trigonal ScGaN2 [P3m1] was studied in SevenNet-l3i5 (machine-learned potential), where its atomic volume equals 13 A^3/atom.
Within HSE06@PBE, cubic In2PAs [F-43m] is found to have a theoretical band gap of 0.8 eV.
Within DFT (LDA), γ-yttrium disilicate (remark: doubtful: it includes the strain energy of another functional's geometry) is found to have a relative total energy (C2/m phase taken as zero) of 0.99 meV per atom.
tetragonal CoNiAl2 [P4/mmm] (P = 3 GPa) was studied in rSCAN, where its atomic volume equals 11 A^3/atom.
Within PET-MAD-S 1.6 (machine-learned potential), a 2D form of TaMoSe4 (uniaxially strained in-plane by +3%, normal to a shortest lattice vector) (remark: without LO-TO splitting) is found to have a highest optical phonon frequency at Γ of 312 cm-1.
Within SevenNet-0 (machine-learned potential), orthorhombic TiMnO4 [Cmmm] is found to have a bulk modulus K of 189 GPa.
Within rSCAN, trigonal SnSi2CGe2 [P3m1] (remark: doubtful) is found to have an average DOS within approximately ±0.4 eV of the Fermi level of 0.093 states/eV per atom.
Within RPBE, hexagonal lithium monoboride [P6_3/mmc] (+4.5% shear deformation between [0001] and [1-100]) is found to have an average DOS within approximately ±0.2 eV of the Fermi level of 0.150 states/eV per atom, a mean magnitude of the group velocity on the Fermi surface of 5.644 10⁵ m/s, an E(ε) − E(0) of 0.593 meV per atom and a τ_shear of 0.371 GPa.
YCo5 [P6/mmm] (-1.5% biaxial strain in the (0001) plane) was studied in SevenNet-l3i5 (machine-learned potential), where its atomic volume equals 14 A^3/atom. When unstrained YCo5 (P6/mmm) is measured, the volume is 14.06 Å³/atom (diffraction).
Within DFT-PBE, SnGeSiN4 [Pm] (-0.5% biaxial strain in the (100) plane) is found to have a theoretical min. direct gap of 1.467 eV.
Within DFT-r2SCAN, Y2SeTe2 [P-6m2] is found to have a me* of 0.91 m0.
CuNbO3 [R-3c] (-3% uniaxial strain along [11-20]) was studied in SevenNet-l3i5 (machine-learned potential), where its atomic volume equals 11 A^3/atom. In the lab, unstrained CuNbO3 (C2/m) shows a volume of 13.54 Å³/atom (diffraction).
tetragonal HgZnTe2 [P-4m2] was studied in DFT-PBE, where its bulk modulus K equals 38 GPa.
monoclinic silica [C2/m] was studied in DFT-PBE (remark: doubtful: it includes the strain energy of another functional's geometry), where its formation energy per atom equals -2.4 eV/atom. In the lab, SiO2 (P3121) shows a formation enthalpy of -3.147 eV/atom (298 K, Kubaschewski thermochemical tables).
Within CHGNet 0.3.0 (machine-learned potential), orthorhombic WMoO6 [Amm2] is found to have a lowest zone-center optical phonon frequency (negative if imaginary) of -68.64 cm-1.
Within DFT-PBE, orthorhombic Co4HfZrNi4 [Cmmm] (with the lattice vectors of Co4HfZrSi4) is found to have a total magnetic moment per atom of 0.6 Bohr magnetons per atom.
Ge5Si3 [P3m1] (+0.5% biaxial strain in the (0001) plane) was studied in GFN1-xTB (tight binding), where its E(ε) − E(0) equals 0.559 meV per atom and its average in-plane stress (tensile positive) equals 0.773 GPa.
Within DFT-PBE, RbKGeF6 [P3m1] (remark: doubtful) is found to have a unit cell dimension c of 4.955 angstrom.
A 2D form of TiSSe (with the lattice vectors of ZrSSe) was studied in DFT-HSE06 (remark: doubtful), where its electron affinity equals 5.2 eV.
Within PET-MAD-S 1.6+D3(BJ) (machine-learned potential), InGaO3 II is found to have an atomic volume of 11 A^3/atom. Experimentally, InGaO3 (P63/mmc) has a volume of 11.42 Å³/atom (diffraction).
Within DFT-PBE, bcc iron is found to have a total magnetic moment per atom of 2.2 Bohr magnetons per atom. As measured, Fe (Im-3m) has a saturation moment per atom of 2.2 μB (bcc).
B1 lithium chloride was studied in DFT-PBE, where its bulk modulus K equals 32 GPa. In the lab, LiCl (Fm-3m) shows a bulk modulus of 29.8 GPa.
Within DFT-PBEsol, TiTaNbCo9 [P4mm] is found to have an average DOS within approximately ±0.4 eV of the Fermi level of 1.149 states/eV per atom.
Within LAK, SnGe [P2] (remark: doubtful: it includes the strain energy of another functional's geometry) is found to have a formation energy per atom of 0.5 eV/atom.
Within DFT-PBEsol, cubic TaRu2 [Fd-3m] (with the lattice vectors of TaFe2) is found to have a nearest-neighbor distance averaged over all atoms of 2.506 angstrom and an average of the 6 shortest interatomic distances from the Ru site of 2.369 angstrom.
rhombohedral Hf3Ti2N5 [R-3m] was studied in DFT-PBEsol, where its formation energy per atom equals -1.9 eV/atom.
Within PET-OMat-S (machine-learned potential), monoclinic BiFeTa2O8 [Cm] is found to have a bulk modulus K of 165 GPa.
L12 TiPt3 was studied in MACE-MPA-0 (machine-learned potential), where its isotropic aggregate VP equals 4.829 km s⁻¹, its S-wave velocity of the polycrystalline material equals 2.555 km s⁻¹ and its Debye characteristic temperature from elastic data equals 342.4 K.
cinnabar mercury telluride (ε_biax = -0.5% in the (0001) plane) was studied in DFT (LDA) (remark: doubtful: it relaxed to a cell whose proportions differ from the given one's by over 8%), where its atomic volume equals 26 A^3/atom. Experiment gives unstrained HgTe (F-43m) a volume of 33.70 Å³/atom (diffraction).
hexagonal LaCrGe3 [P6_3/mmc] (uniaxial strain ∥ [11-20]: +3%) was studied in vdW-DF-cx, where its average DOS within approximately ±0.2 eV of the Fermi level equals 0.403 states/eV per atom, its spin polarization near EF equals -29.50 % and its maximum site-projected spin moment equals 1.556 μ_B. Experiment gives unstrained LaCrGe3 (hexagonal BaNiO3-type, P63/mmc) an ordered moment of 1.25 μB (for Cr).
Within PET-OMat-S (machine-learned potential), hexagonal HgZnS2 [P6_3mc] (P3m1 site ordering, fraction of unlike pairs = 50%) is found to have a relative energy vs. the P3m1 ordering with 25% heteroatomic pairs of -1.908 meV per atom.
Within r²SCAN+SOC, Cs3Bi [Fm-3m] (at 2 GPa) is found to have an atomic volume of 45 A^3/atom.